First-principles data

Measurements on ZnSnAs2 (I-42d) find a band gap of 0.73 eV (chalcopyrite, 300 K). DFT-r2SCAN gives chalcopyrite ZnSnAs2 [I-42d, no. 122] a calculated min. direct gap of 0.364 eV.
Measurements on unstrained SiO2 (P42/mnm) find an optical gap of 8.75 eV (single crystal, 290 K, optical absorption threshold). DFT-r2SCAN gives alpha-quartz SiO2 (+1.5% uniaxial strain along [0001]) a calculated min. direct gap of 6.628 eV.
DFT-PBE gives Pb2SnTiO6 [Pmm2, no. 25] a calculated min. direct gap of 1.946 eV.
PBE0@PBE gives GeBi2Sb2Se7 [P3m1, no. 156] (remark: doubtful: the step to a band edge, which was taken from another method's bands, may not hold here) a calculated min. direct gap of 0.745 eV.
PBE0 gives MgCdZn2S4 [Pm, no. 6] a calculated min. direct gap of 3.698 eV.
HSE06@PBE predicts that HfZrS4 [Pc] has a calculated min. direct gap of 2.374 eV.
PBE0@PBE predicts that Ge5SiN8 [I-4, no. 82] (+2.4% biaxial strain in the (001) plane, other dimensions held) has a calculated min. direct gap of 3.937 eV.
As measured, MgZn2O3 (alloy, P63mc) has a band gap of 3.99 eV (film, optical transmission). PBE+D3 gives MgZn2O3 [Imm2, no. 44] (at 15 GPa) a calculated min. direct gap of 1.713 eV.
DFT-PBE gives a nanosheet of SnGeS4 a calculated min. direct gap of 1.176 eV.
HSE06@PBE gives Li2BiCl5 [I4/m, no. 87] a calculated min. direct gap of 3.054 eV.
WC gives HfZr3O8 [P-4m2, no. 115] (+2.4% uniaxial strain along [110]) a calculated min. direct gap of 3.975 eV.
DFT-PBE predicts that LuNaSSe [I41md, no. 109] (+1.5% uniaxial strain along [110]) has a calculated min. direct gap of 1.972 eV.
DFT-PBEsol gives GeSiC2 [P3m1, no. 156] (+2% biaxial strain in the (0001) plane) a calculated min. direct gap of 2.929 eV.
DFT-PBE gives Ti2Si2N4SO [Cm, no. 8] a calculated min. direct gap of 2.106 eV.
HSE06@PBE predicts that BaPt2S3 [P41212] has a calculated min. direct gap of 2.316 eV.
LDA (VWN) gives InScO3 [R-3, no. 148] a calculated min. direct gap of 3.372 eV.
Experimentally, BP (F-43m) has a smallest direct gap of 4.25 eV (film, photo- and electroreflectance). GW (G0W0@PBE) gives wurtzite BP [P63mc, no. 186] a calculated min. direct gap of 3.594 eV.
DFT-HSE06 gives WMo3S8 [Pmm2, no. 25] (+5.4% shear strain between [100] and [010]) a calculated min. direct gap of 2.056 eV.
DFT-HSE06 predicts that berlinite AlPO4 (at 10 GPa) has a calculated min. direct gap of 8.047 eV.
PBE0 gives HfSiO4 [C2] a calculated min. direct gap of 6.946 eV.
Measurements on In0.5Ga0.5N (alloy, wurtzite, P63mc) find a band gap of 1.75 eV (film, 295 K, optical absorption). HSE06@PBE predicts that InGaN2 [P3m1, no. 156] has a calculated min. direct gap of 1.336 eV.
HSEsol gives Li2Ga2SSe3 [P3m1, no. 156] (on the lattice of In2Ga2SSe3) a calculated min. direct gap of 0.846 eV.
PBE0@PBE predicts that Tl2CdSnTe4 [I-42m] (-1.5% uniaxial strain along [110]) has a calculated min. direct gap of 1.636 eV.
DFT-PBE gives HfZrO4 [Pmn21, no. 31] (at 2 GPa) a calculated min. direct gap of 3.791 eV.
When unstrained CuBr (zinc blende, F-43m) is measured, the band gap is 3.05 eV (298 K). DFT-PBEsol predicts that zinc-blende CuBr (+1% biaxial strain in the (001) plane) has a calculated min. direct gap of 0.410 eV.
DFT-HSE06 predicts that a sheet of MoTe2 has a calculated min. direct gap of 1.601 eV.
PBE0@PBE gives PbGa2ZrO6 [R32, no. 155] a calculated min. direct gap of 4.872 eV.
DFT-PBEsol gives WMo3O12 [Pm, no. 6] (-2.4% biaxial strain in the (001) plane) a calculated min. direct gap of 1.843 eV.
Measurements on unstrained ZrO2 (monoclinic, P21/c) find a smallest direct gap of 5.3 eV (electron energy loss spectroscopy). HSEsol predicts that anatase-type ZrO2 (on the lattice of SnO2) has a calculated min. direct gap of 5.706 eV.
GW (G0W0@PBE) predicts that ZrSnS4 [P-3m1, no. 164] has a calculated min. direct gap of 2.364 eV.
DFT-HSE06 gives SnGeS2 [Pmn21, no. 31] a calculated min. direct gap of 1.804 eV.
HSE06@PBE gives W4S3Se4Te [P3m1] (at 2 GPa) a calculated min. direct gap of 1.238 eV.